First-principles data

orthorhombic tridymite (O₂Si) (C222₁, #20) / revPBE / calculated lowest direct bandgap 5.850 eV; vs experiment: O2Si (P42/mnm): optical gap 8.75 eV (single crystal, 290 K, optical absorption threshold)
GeInSbTe4, sheet / GGA-PBE (remark: doubtful: the gap is so narrow that the bands may be crossed or inverted) / calculated lowest direct bandgap 0.701 eV
BrPZn₂ (P3m1, #156), on the lattice of Zn2PCl / r2SCAN+D3(BJ) / calculated lowest direct bandgap 0.192 eV
ordered W₀.₂₅Mo₀.₇₅Se₂ (P6̄m2, #187), +3% shear strain between [0001] and [11-20] / PBE0 / calculated lowest direct bandgap 2.569 eV
Al₄As₅Ga₃P₂ (Cm, #8), -2% biaxial strain in the (010) plane / HSE06@PBE / calculated lowest direct bandgap 2.137 eV
BaH2 (Pnma), +2.4% uniaxial strain along [100], other dimensions held / GLLB-SC / calculated lowest direct bandgap 6.108 eV
NaBa2LaTi4O12 (P-42m), on the lattice of NaPb2LaTi4O12 / r²SCAN / calculated lowest direct bandgap 2.220 eV
Ga₅InN₆ (Cm, #8) / revPBE / calculated lowest direct bandgap 1.373 eV
GeS, isolated sheet, +1.6% uniaxial strain in its plane, at right angles to a shortest lattice vector / HSE06@PBE / calculated lowest direct bandgap 2.164 eV
Zr3TiO6Se2 (Pm), at 12 GPa / GW (G0W0 from PBE) / calculated lowest direct bandgap 2.594 eV
Ba₃O₉SnTi₂ (Amm2, #38), +2.4% uniaxial strain along [001], other dimensions held / r2SCAN+rVV10 / calculated lowest direct bandgap 3.011 eV
BaMn₂O₆Sr (P6̄m2, #187), spins alternating (0001) planes / GGA-PBE / calculated lowest direct bandgap 1.969 eV
AsBGaP (R3m, #160), +0.75% uniaxial strain along [1-100] / HSE06@PBE / calculated lowest direct bandgap 1.929 eV
ordered AlP₀.₂₅As₀.₇₅ (Pmm2, #25), +0.75% biaxial strain in the (001) plane / HSE06@PBE / calculated lowest direct bandgap 2.037 eV
ordered Ge₀.₂₅Si₀.₇₅ (P2/m, #10) / GFN1-xTB (tight binding) (remark: doubtful: the gap is so narrow that the bands may be crossed or inverted) / calculated lowest direct bandgap 0.468 eV
CsInOS (Pmm2, #25) / HSE06@PBE / calculated lowest direct bandgap 1.418 eV
MgO₃Sn₂ (Cmc2₁, #36) / HSE06@PBE / calculated lowest direct bandgap 3.169 eV
O₅Ta₂ (Pmm2, #25) / GGA-PBE / calculated lowest direct bandgap 2.662 eV; vs experiment: O5Ta2 (Amm2): band gap 4.0 eV (powder, diffuse reflectance)
HfO₂PbS (P4/mmm, #123), at 6 GPa / HSE06 / calculated lowest direct bandgap 1.837 eV
Sn2GeSiO8 (Pmmm), +1.6% uniaxial strain along [100] / HSE06@PBE / calculated lowest direct bandgap 2.584 eV
Br₂HKMg (Pmmm, #47) / GGA-PBEsol / calculated lowest direct bandgap 4.260 eV
ordered Ge₀.₂₅Si₀.₇₅C (P3m1, #156) / GW (G0W0 from PBE) / calculated lowest direct bandgap 4.176 eV
Cu2InGaO4 (P2/m), -3% uniaxial strain along [100], other dimensions held / r²SCAN / calculated lowest direct bandgap 1.161 eV
CdTe₃Zn₂ (P3m1, #156) / optB88-vdW / calculated lowest direct bandgap 0.935 eV